lisitsynite (KBSi2O6), at 3 gigapascals; HSE03; calculated bandgap energy 7.32 eV
manganese tin oxide (Mn6SnO8) (Immm); PBE+U; ΔEf -1.72 eV atom⁻¹
Y-Zr compound YZr (P-6m2); PBE+SOC; calculated bandgap energy 0.00 eV
rock salt PbTe; DFT (PBE); V/N 35.3 Å^3/atom; vs measured: volume = 33.61 Å³/atom (298 K, diffraction)
ordered Ga1.5Al0.5O3 (Cm), ε_biax = -1.5% in the (001) plane; DFT-LDA (remark: doubtful); harmonic mean of the directional hole effective masses 2.916 m_0
CuInPI (I212121), -1.5% biaxial strain in the (100) plane; DFT (PBEsol); V/N 26.0 Å^3/atom
monoclinic CoGe (C2/m), +4.5% biaxial strain in (001), no Poisson relaxation; DFT (PBE); electronic density of states near the Fermi level (within about 0.2 eV) 0.709 states/eV per atom; strain-induced change in total energy 52.26 meV/atom; half-trace of the in-plane stress tensor (compression negative) 12.46 GPa
LuNaSSe (I41md), +0.5% uniaxial strain along [110]; DFT (PBE); average strain perpendicular to the loading direction -0.147 %
cubic NbSrO3; SevenNet-l3i5 (machine-learned potential); V/N 13.7 Å^3/atom; vs measured: NbSrO3 (Pnma): volume = 13.07 Å³/atom (diffraction)
Ru-Pt compound Ru3Pt (Imm2); WC; electronic density of states near the Fermi level (within about 0.2 eV) 1.070 states/eV per atom; mean Fermi speed 3.936 10⁵ m/s
Sn2GeSi3N8 (Pm), +1% biaxial strain in the (001) plane, other dimensions held; DFT (PBE); calculated smallest direct gap 1.960 eV
titanium iron tin carbide (Ti2Fe4SnC) (P4/mmm), at 10 gigapascals; SevenNet-l3i5 (machine-learned potential) (remark: doubtful: it relaxed to a cell whose proportions differ from the given one's by over 8%); V/N 11.5 Å^3/atom
Au-Ag-In compound AuAg3In (R3m), +1.5% biaxial strain in (0001), no Poisson relaxation; r2SCAN meta-GGA; mean nearest-neighbor separation 2.913 Å; shortest bond length from Ag to its first coordination sphere 2.883 Å; maximum first-shell Ag–neighbour separation r_max 3.068 Å
aluminum tantalum oxide (AlTaO4) (C2/c); DFT (PBEsol); V/N 9.4 Å^3/atom; vs measured: AlTaO4 (C2/m): volume = 11.73 Å³/atom (diffraction)
AlIn3NSb3 (R3m), +2.4% biaxial strain in the (0001) plane; optB86b-vdW; calculated bandgap energy 0.00 eV
strontium bismuth niobium oxide (Sr2BiNbO6) (P4/mmm); DFT (PBE); V/N 15.8 Å^3/atom